formula, space group, system, method, remark, result, measured
tetragonal TiPrO2S, P4/mmm, -, DFT (PBE), not the ground state, lattice parameter a 3.970 Å; c-axis lattice parameter 4.809 Å; calculated density 5.540 g/cm3; average nearest-neighbor distance 2.233 Å, -
rhombohedral CaBaF2Cl2, R-3m, P = 4 GPa, DFT (PBE), -, lattice parameter a 4.078 Å; c-axis lattice parameter 27.74 Å; calculated density 3.570 g/cm3; average nearest-neighbor distance 2.680 Å; distance from calcium to the closest atom in its first coordination shell 2.465 Å; longest Ca bond length in the first coordination shell 2.465 Å, -
CeZrNi4, F-43m, +1% uniaxial strain along [111], DFT (PBEsol), -, lattice parameter a 6.988 Å; calculated density 9.076 g/cm3; average nearest-neighbor distance 2.599 Å; distance from cerium to the closest atom in its first coordination shell 2.887 Å; longest Ce bond length in the first coordination shell 3.041 Å; average transverse strain -0.294 %, -
orthorhombic PtCoFe, Imm2, +1% uniaxial deformation along [010], DFT (PBEsol), -, lattice parameter a 2.624 Å; b-axis lattice constant 3.603 Å; c-axis lattice parameter 7.900 Å; calculated density 13.78 g/cm3; average nearest-neighbor distance 2.559 Å; distance from platinum to the closest atom in its first coordination shell 2.584 Å, -
orthorhombic gold dioxide, Fmmm, -, r2SCAN+rVV10, -, lattice parameter a 3.030 Å; b-axis lattice constant 6.518 Å; c-axis lattice parameter 9.495 Å; calculated density 8.110 g/cm3; average nearest-neighbor distance 1.958 Å; distance from oxygen to the closest atom in its first coordination shell 1.958 Å, -
monoclinic Sc2InBN4, Cm, under biaxial strain of -0.75% in the (010) plane, DFT (PBEsol), -, lattice parameter a 11.31 Å; b-axis lattice constant 3.469 Å; c-axis lattice parameter 5.694 Å; calculated density 4.592 g/cm3; average nearest-neighbor distance 1.830 Å; distance from scandium to the closest atom in its first coordination shell 2.016 Å, -
trigonal Ge2InSbTe5, P3m1, +0.8% uniaxial deformation along [1-100], r2SCAN+rVV10, -, lattice parameter a 4.231 Å; c-axis lattice parameter 17.37 Å; calculated density 6.324 g/cm3; average nearest-neighbor distance 2.900 Å; distance from indium to the closest atom in its first coordination shell 2.894 Å; longest In bond length in the first coordination shell 3.115 Å, "unstrained Ge2InSbTe5 (trigonal, P-3m1): density = 6.4356 g/cm³ (X-ray density from lattice parameters)"
CuGaO2, I4mm, at 4 GPa, r2SCAN+D3(BJ), -, lattice parameter a 3.817 Å; c-axis lattice parameter 6.626 Å; calculated density 5.687 g/cm3; average nearest-neighbor distance 1.958 Å; distance from copper to the closest atom in its first coordination shell 1.949 Å; longest Cu bond length in the first coordination shell 1.949 Å, CuGaO2 (R-3m) at ambient pressure: density = 6.034 g/cm³ (X-ray)
hafnium diselenide, -, atomically thin sheet, DFT (PBEsol), -, lattice parameter a 3.713 Å; average nearest-neighbor distance 2.659 Å; vertical height h between the lowest and highest atoms 3.146 Å, -
orthorhombic ZnHg2Te3, Imm2, -1.5% uniaxial deformation along [100], DFT (PBE), -, lattice parameter a 4.517 Å; b-axis lattice constant 13.75 Å; c-axis lattice parameter 6.571 Å; calculated density 6.911 g/cm3; average nearest-neighbor distance 2.744 Å; distance from tellurium to the closest atom in its first coordination shell 2.677 Å, -
trigonal SnSiGe2, P3m1, -1.5% uniaxial deformation along [11-20], DFT-LDA, -, lattice parameter a 4.081 Å; c-axis lattice parameter 6.754 Å; calculated density 5.029 g/cm3; average nearest-neighbor distance 2.447 Å; distance from silicon to the closest atom in its first coordination shell 2.397 Å; longest Si bond length in the first coordination shell 2.531 Å, -
Pt3Pd4NiSi8, Pm, -3% uniaxial strain along [100], DFT-LDA, -, lattice parameter a 5.327 Å; b-axis lattice constant 3.550 Å; c-axis lattice parameter 11.88 Å; calculated density 9.563 g/cm3; average nearest-neighbor distance 2.375 Å; distance from platinum to the closest atom in its first coordination shell 2.350 Å, -
rhombohedral CoRuMo4, R-3m, -, DFT (PBEsol), -, lattice parameter a 3.687 Å; c-axis lattice parameter 24.32 Å; calculated density 9.461 g/cm3; average nearest-neighbor distance 2.470 Å; distance from molybdenum to the closest atom in its first coordination shell 2.421 Å; longest Mo bond length in the first coordination shell 3.138 Å, -
orthorhombic Sn6Fe6Tb, Cmcm, -, DFT (PBE), -, lattice parameter a 8.981 Å; b-axis lattice constant 18.74 Å; c-axis lattice parameter 5.425 Å, "a = 8.92, b = 18.62, c = 5.39 Å (diffraction, on the paper's own axes)"
hexagonal SiPb, P63mc, P = 2 GPa, DFT (r2SCAN), -, lattice parameter a 4.316 Å; c-axis lattice parameter 7.111 Å; calculated density 6.811 g/cm3; average nearest-neighbor distance 2.648 Å, -
hexagonal FeTiAs, P-62m, -, DFT (PBE), -, lattice parameter a 6.385 Å; c-axis lattice parameter 3.539 Å; calculated density 7.122 g/cm3; average nearest-neighbor distance 2.477 Å, -
delafossite YCuO2, R-3m, -, DFT (PBEsol), -, lattice parameter a 3.512 Å; c-axis lattice parameter 16.93 Å; calculated density 5.081 g/cm3; average nearest-neighbor distance 1.922 Å; distance from copper to the closest atom in its first coordination shell 1.806 Å; longest Cu bond length in the first coordination shell 1.806 Å, "a = 3.533, c = 17.136 Å (delafossite)"
monoclinic MgSr2B2O6, C2/m, under biaxial strain of -1.5% in the (010) plane, DFT (PBE), -, lattice parameter a 8.989 Å; b-axis lattice constant 5.225 Å; c-axis lattice parameter 6.102 Å; calculated density 4.192 g/cm3; average nearest-neighbor distance 1.665 Å; distance from oxygen to the closest atom in its first coordination shell 1.377 Å, "MgSr2B2O6 (C2/m): a = 9.046, b = 5.158, c = 6.103 Å (single crystal, 113 K, single-crystal X-ray diffraction, on the paper's own axes)"
orthorhombic Ag5Cl3I2, Immm, under biaxial strain of +2% in the (001) plane, DFT (PBEsol), -, lattice parameter a 4.126 Å; b-axis lattice constant 5.833 Å; c-axis lattice parameter 19.25 Å; calculated density 6.448 g/cm3; average nearest-neighbor distance 2.760 Å; distance from chlorine to the closest atom in its first coordination shell 2.706 Å, -
orthorhombic Ti3N2O3, Cmc21, -, DFT (PBE), -, lattice parameter a 3.757 Å; b-axis lattice constant 9.920 Å; c-axis lattice parameter 10.05 Å; calculated density 3.896 g/cm3; average nearest-neighbor distance 1.932 Å; distance from oxygen to the closest atom in its first coordination shell 1.910 Å, -
trigonal NiCdAgF6, P-31c, -, PBE+U, -, lattice parameter a 5.529 Å; c-axis lattice parameter 9.566 Å, -
monoclinic Al3In3AsSb5, Pm, -, DFT (PBEsol), -, lattice parameter a 7.671 Å; b-axis lattice constant 4.425 Å; c-axis lattice parameter 10.84 Å; calculated density 5.005 g/cm3; average nearest-neighbor distance 2.656 Å; angle between the a and c axes of the conventional cell 90.12 deg, -
monoclinic PtZrSe4, P2/c, under biaxial strain of -1% in the (100) plane, PBE+D3(BJ), -, lattice parameter a 5.981 Å; b-axis lattice constant 7.066 Å; c-axis lattice parameter 6.333 Å; calculated density 7.479 g/cm3; average nearest-neighbor distance 2.565 Å; distance from platinum to the closest atom in its first coordination shell 2.524 Å, -
AuCuSn2, P-3m1, +3% uniaxial strain along [1-100], DFT (PBEsol), -, lattice parameter a 4.307 Å; c-axis lattice parameter 5.214 Å; calculated density 10.12 g/cm3; average nearest-neighbor distance 2.666 Å; distance from copper to the closest atom in its first coordination shell 2.607 Å; longest Cu bond length in the first coordination shell 2.749 Å, "unstrained AuCuSn2 (P-3m1): a = 4.26, c = 5.269 Å (single crystal, X-ray diffraction)"
rhombohedral MoWN2, R3, -, DFT (PBEsol), -, lattice parameter a 4.899 Å; c-axis lattice parameter 17.07 Å; calculated density 12.97 g/cm3; average nearest-neighbor distance 2.159 Å; distance from tungsten to the closest atom in its first coordination shell 2.152 Å; longest W bond length in the first coordination shell 2.164 Å, -
trigonal PdCuAgCo, P3m1, under biaxial strain of +0.8% in the (0001) plane, DFT (PBEsol), -, lattice parameter a 4.853 Å; c-axis lattice parameter 8.785 Å; calculated density 9.364 g/cm3; average nearest-neighbor distance 2.507 Å; distance from cobalt to the closest atom in its first coordination shell 2.415 Å; longest Co bond length in the first coordination shell 2.692 Å, -
orthorhombic PdCoFe2, Pmmm, under biaxial strain of -1% in the (010) plane, DFT (PBEsol), -, lattice parameter a 2.686 Å; b-axis lattice constant 5.751 Å; c-axis lattice parameter 9.402 Å; calculated density 9.502 g/cm3; average nearest-neighbor distance 2.442 Å; distance from cobalt to the closest atom in its first coordination shell 2.444 Å, -
Mg2TiGeO6, R3, -, DFT (PBEsol), -, lattice parameter a 5.018 Å; c-axis lattice parameter 13.78 Å; calculated density 4.397 g/cm3; average nearest-neighbor distance 1.902 Å, -
Ti2Nb2Ni2C, I-4m2, -, DFT (PBE), -, lattice parameter a 8.209 Å; c-axis lattice parameter 11.49 Å, -
orthorhombic Re2TaTi, Pmmm, under biaxial strain of +2% in the (010) plane, DFT (PBEsol), -, lattice parameter a 3.184 Å; b-axis lattice constant 4.280 Å; c-axis lattice parameter 4.593 Å; calculated density 15.95 g/cm3; average nearest-neighbor distance 2.667 Å; distance from titanium to the closest atom in its first coordination shell 2.667 Å, -
orthorhombic NiPtMnFe, Pmmm, under biaxial strain of +3% in the (001) plane, DFT (PBEsol), -, lattice parameter a 3.748 Å; b-axis lattice constant 3.771 Å; c-axis lattice parameter 3.566 Å; calculated density 12.01 g/cm3; average nearest-neighbor distance 2.587 Å; distance from nickel to the closest atom in its first coordination shell 2.587 Å, -
trigonal Zn7CdS6Te2, P3m1, -, DFT (PBEsol), -, lattice parameter a 3.954 Å; c-axis lattice parameter 25.97 Å; calculated density 4.805 g/cm3; average nearest-neighbor distance 2.367 Å; distance from zinc to the closest atom in its first coordination shell 2.300 Å; longest Zn bond length in the first coordination shell 2.618 Å, -